First-principles data

Within PET-OMat-S (machine-learned potential), zinc silicate (I-42m, tetragonal) is found to have a bulk modulus of 100 GPa.

NaMgSb (P4/nmm) was studied in r²SCAN, where its bulk modulus equals 29 GPa.

MgCa2TeO6 (Fm-3m, cubic) was studied in SevenNet-l3i5 (machine-learned potential), where its bulk modulus equals 128 GPa.

Within SevenNet-0 (machine-learned potential), strontium aluminum niobate (P4/mmm, tetragonal) is found to have a bulk modulus of 165 GPa.

Within GGA-PBEsol, rock-salt HfN (Fm-3m) is found to have a bulk modulus of 294 GPa. Measurements on HfN (Fm-3m) find a bulk modulus of 306 GPa (rock salt).

Within PET-OMat-S (machine-learned potential), La2FeAlO6 (P4/mmm, tetragonal) is found to have a bulk modulus of 128 GPa.

Within GGA-PBE, rutile vanadium dioxide (P42/mnm, tetragonal) is found to have a bulk modulus of 226 GPa. In experiments on VO2 (monoclinic M1, P21/c), the bulk modulus is 194 GPa (single crystal, 300 K, single-crystal XRD equation of state).

Within GGA-PBEsol, antimony (Pm-3m, cubic) is found to have a bulk modulus of 65 GPa. In experiments on Sb (R-3m), the bulk modulus is 41.1 GPa (298 K).